Crystal	Space group	System	Theory	Result	measured
cubic Ru₃Cu	Pm3̄m, #221	-	PBE	average DOS within approximately ±0.2 eV of the Fermi level 1.397 states/eV per atom; mean Fermi speed 3.311 10⁵ m/s; spin polarisation in the vicinity of the Fermi level 9.39 %; largest atomic spin magnetic moment 0.472 Bohr magnetons	-
monoclinic NiPd(001) slab	C2/m, #12	13.0 Å thick film	EAM (force field)	surface energy γ 1.81 J m-2	-
orthorhombic Al₁₂W₂NbTi	Fmmm, #69	gallium incorporated on the aluminum sublattice (next to 8 Al, 1 Nb, 1 Ti and 2 W), 1 of 24 replaced	PBEsol	average DOS within approximately ±0.4 eV of the Fermi level 0.322 states/eV per atom	-
alpha-tin monoselenide	-	2D sheet, 3-layer slab	LDA	ionization potential (IP) 4.59 eV	SnSe (orthorhombic (GeS-type, Pnma)): ionisation energy = 4.92 eV ((100) face, XPS secondary cut-off)
AlN	F-43m	(110) surface, 6.2 Å film	PBE	ionization potential (IP) 5.74 eV	AlN (P63mc): ionisation energy = 9.5 eV (air-exposed epitaxial film, unchanged after sputter and anneal, synchrotron ARUPS)
orthorhombic TiZrSi₂(010) slab	Pmn2₁, #31	20.3 Å thick film	PBEsol	average DOS within approximately ±0.2 eV of the Fermi level 0.472 states/eV per atom	-
SnPbS2	P4/mmm	-	PW91	cell volume per atom 25.9 Å^3/atom	-
Z phase (CrNbN)	-	(100) surface plane, 7.5 Å thick film	LDA	spin polarisation in the vicinity of the Fermi level 11.29 %; largest atomic spin magnetic moment 1.223 Bohr magnetons	-